According to MACE-MPA-0 (machine-learned potential), BaAgAs [P63/mmc] (-3% biaxial strain in the (10-10) plane) has a cell volume per atom of 27.1 Å³/atom. Measurements on unstrained BaAgAs (P63/mmc) find a volume of 27.32 Å³/atom (diffraction).
According to r2SCAN meta-GGA, Au$_3$PdCu$_4$Sn$_4$ [Amm2, orthorhombic] has a N(E) within ~0.4 eV of E$_F$ of 0.278 states/eV per atom.
At the r2SCAN meta-GGA level, BaLa$_2$MnO$_5$ [I4/mcm, tetragonal] shows a maximum local spin moment of 4.300 μB.
At the MACE-MPA-0 (machine-learned potential) level, ordered Mg$_{0.5}$Zn$_{0.5}$O [R-3m, rhombohedral] (-2% strain applied along the [0001] axis) shows an E(ε) − E(0) of 3.235 meV atom⁻¹ and a uniaxial tensile stress (negative in compression) of -5.172 GPa.